r²SCAN gives D022 HfAl$_{3}$ (I4/mmm, no. 139) (wavelength: 633, thickness: 10) a yellowness b* of -4, a chroma C* of 5, a share of sunlight that a flat surface absorbs of 47 %, a transmittance of daylight through a film 10 nm thick of 16 %, a width of the hyperbolic range of photon energy of 0.00 eV and a contrast of the reflectance between polarisations at 633 nm of 15 points.
HSE06, with a core hole gives La$_{2}$Hf$_{2}$O$_{7}$ pyrochlore a range of the O 1s binding energies over the sites in HSE06 of 0.32 eV.
r²SCAN gives antiperovskite La$_{3}$InN (Pm$\bar{3}$m, no. 221) a volume of 27.2 Å³/atom. As measured, La3InN (Pm-3m) has a volume of 26.96 Å³/atom (diffraction).
phonons alone in r²SCAN, at 300 K predicts that Sc4Ru7Ge6 (Im-3m) has a mean free path of electrons at 300 K in r2SCAN, with any correction for spin-orbit coupling of 3.1 nm and a phonon-limited resistivity at 300 K of 94.95 μΩ cm.